DFT results

Q: What does rVV10 give for BiSbS₃ [C2/m]?
A: The hole mass (harmonic mean over directions) is 0.752 m_e.

Q: What does Tersoff (force field) give for low cristobalite (silica) (ε_[001] = -0.5%, uniaxial)?
A: The volume is 15.3 Å³/atom.
When unstrained SiO2 (P41212) is measured, the volume is 14.27 Å³/atom (296 K, diffraction).

Q: What does DFT (PBE) give for Sr₂PdO₃ (strontium palladium oxide) [Immm] (-1.5% isotropic strain within the (100) plane) (remark: without LO-TO splitting)?
A: The top optical phonon is 657 cm-1.

Q: What does PET-OMat-S (machine-learned potential) give for La2RhIn8 [P4/mmm]?
A: The energy of formation is -0.49 eV/atom.

Task: estimate the PET-MAD-S 1.6 (machine-learned potential) result for intermetallic Be₅Sc [P6/mmm] (-0.5% isotropic strain within the (0001) plane).
Answer: volume 10.3 Å³/atom

Task: estimate the PBE+U result for Sr2FeSb2O8 [C2/m].
Answer: lattice constant a 12.51 Å, lattice constant b 5.639 Å, lattice constant c 7.288 Å and β of the conventional cell 114.4 °

Q: What does PET-OMat-S (machine-learned potential) give for SiGe [P2/c]?
A: The volume is 17.4 Å³/atom.

Task: estimate the PET-MAD-S 1.6 (machine-learned potential) result for NbTaB₂ (niobium tantalum boride) [P4/mmm] (lattice parameters set to NbTaC₂ values).
Answer: bulk modulus 275 GPa

Q: What does RPBE give for GaInAsSb [R3m] (at 1 GPa)?
A: The volume is 30.1 Å³/atom.

Task: estimate the r2SCAN meta-GGA result for alpha-tin monoxide [P4/nmm] (remark: doubtful: it includes the strain energy of another functional's geometry).
Answer: energy of formation -1.43 eV/atom
As measured, it has a formation enthalpy of -280.7 kJ/mol (298 K).

Q: What does DFT (PBE) give for In₇P₅As₂ [R3m]?
A: The volume is 27.3 Å³/atom.

Task: estimate the MACE-MPA-0 (machine-learned potential) result for Cu₃PTe₄ [I4̄2m] (remark: without LO-TO splitting).
Answer: top optical phonon 258 cm-1

Task: estimate the PET-OMat-S (machine-learned potential) result for SiSn [P6₃/mmc].
Answer: energy relative to the P3m1 structure 227.4 meV/atom

Task: estimate the PET-OMAD-S (machine-learned potential) result for NbMoRu2 [P4/mmm] (+0.75% biaxial strain in the (100) plane).
Answer: energy relative to the unstrained cell 1.951 meV/atom and mean in-plane stress, positive in tension 2.743 GPa

Q: What does DFT (PBEsol) give for AsAlN₂ [P3m1]?
A: The density is 3.970 g/cm³, the mean distance to the nearest neighbour is 1.915 Å, the lattice constant a is 3.106 Å, the lattice constant c is 13.01 Å and the mean distance from the As site to its 4 nearest neighbours is 2.291 Å.

Task: estimate the PBE0 result for rutile tin dioxide (-3% isotropic strain within the (001) plane).
Answer: calculated band gap 3.40 eV
Experiment gives SnO2 (P42/mnm) a band gap of 3.5 eV (n-type electrode).

Q: What does DFT (PBE) give for Sr3Co4Sb4 [Fmm2]?
A: The net moment is 0.00 μB/atom.

Task: estimate the DFT (PBE) result for α-sodium aluminate (ε_[11̄00] = -0.5%, uniaxial).
Answer: lowest optical phonon at the zone centre (negative if imaginary) 190.4 cm⁻¹, mean electronic relative permittivity 2.968 and long-wavelength refractive index (mean over directions) 1.723
In experiments on unstrained NaAlO2 (Pna21), the refractive index is 1.566 (at 589 nm).

Task: estimate the DFT-LDA result for NiRu₃Si₈ (nickel ruthenium silicide) [Pm3̄m].
Answer: density of states within about 0.4 eV of the Fermi level 0.463 states/eV per atom

Q: What does MACE-MPA-0 (machine-learned potential) give for La2YAl3O9 [P4/mmm] (+1.5% biaxial strain in the (001) plane)?
A: The volume is 11.0 Å³/atom.

Q: What does HSE06 hybrid DFT give for manganese(II) sulfide [I4̄m2] (-1% isotropic strain within the (001) plane)?
A: The largest spin moment on one atom is 4.368 μB.
In experiments on unstrained MnS (α, Fm-3m), the ordered moment is 5 μB (for Mn, 4.2 K).

Q: What does GW (G₀W₀@PBE) give for NaLiC₂ (sodium lithium carbide) [Imm2] (+3% isotropic strain within the (010) plane)?
A: The calculated band gap is 5.65 eV.

Q: What does GW (G₀W₀@PBE) give for cubic hafnia [Fm3̄m]?
A: The calculated band gap is 5.21 eV.
Measurements on HfO2 (phase not stated) find a band gap of 5.5 eV (bulk).

Q: What does DFT-LDA give for Cu₂Co₂AsSb [P4mm] (ε_[110] = +1.5%, uniaxial)?
A: The density of states within about 0.2 eV of the Fermi level is 0.821 states/eV per atom, the spin polarisation near the Fermi level is 11.69 % and the largest spin moment on one atom is 0.191 μB.